Calculations on the (001) face of AlSc2N3 (No. 71) (13.9 Å thick) with DFT (PBE) yield a calculated E_g (direct) of 0.671 eV.

With DFT (PBEsol), we obtain for gallium at the silicon position in B20 cobalt monosilicide (site fraction 1/16) an a-axis lattice constant of 4.399 Å, an average of the 13 shortest interatomic distances from the doping site of 2.553 Å and a change in cell volume per atom of 0.844 %.

With optB86b-vdW, we obtain for a two-dimensional (2D) nanosheet of bulk Janus 3R-MoSSe (2 monolayers) a calculated VBM–CBM gap of 0.8 eV. As measured, MoSSe (P3m1) has an optical gap of 1.78 eV (film, 1 layer, 0 K, photoluminescence of the neutral exciton).

With DFT (PBE), we obtain for the (0001) face of Fe3Re (No. 194) (4.0 Å thick) (remark: doubtful: it includes the strain energy of another functional's geometry) a surface formation energy of 2.8 J/m².

With DFT (PBEsol), we obtain for the (010) face of WHfO4 (No. 47) (17.1 Å thick) a nearest-neighbor distance averaged over all atoms of 1.991 Å, a z_max − z_min of the slab's atomic positions of 16.13 Å and a smallest interatomic separation of 1.894 Å.

Calculations on W substituting for Hf (3-fold site) in Hf8C5 (R-3m) (1 in 16) with DFT (PBE) yield a density of states N(E) averaged over approximately E_F ± 0.4 eV of 0.360 states/eV per atom.

With r²SCAN+D3(BJ), we obtain for WNbSe4 (No. 187) a density of states N(E) averaged over approximately E_F ± 0.4 eV of 0.376 states/eV per atom.

With HSE06@PBE, we obtain for the (010) surface of MgBe3O4 (Cm) (5.7 Å film) a calculated E_g (direct) of 5.748 eV.

Calculations on the (001) face of Au2Sc (No. 139) (13.2 Å thick) with DFT (PBE) yield a nearest-neighbor distance averaged over all atoms of 2.912 Å, a z_max − z_min of the slab's atomic positions of 11.75 Å and a smallest interatomic separation of 2.910 Å.

With DFT (PBE), we obtain for the (010) face of Cd2MgSeTe2 (No. 8) (9.0 Å thick) a calculated VBM–CBM gap of 1.8 eV.

With r²SCAN+D3(BJ), we obtain for a neutral copper vacancy in CuC2N2S2 (No. 2) (28-site supercell) a density of states N(E) averaged over approximately E_F ± 0.4 eV of 0.298 states/eV per atom.

Calculations on In3AgNa2S6 (No. 12) with DFT (PBEsol) yield a bulk modulus of 60 GPa.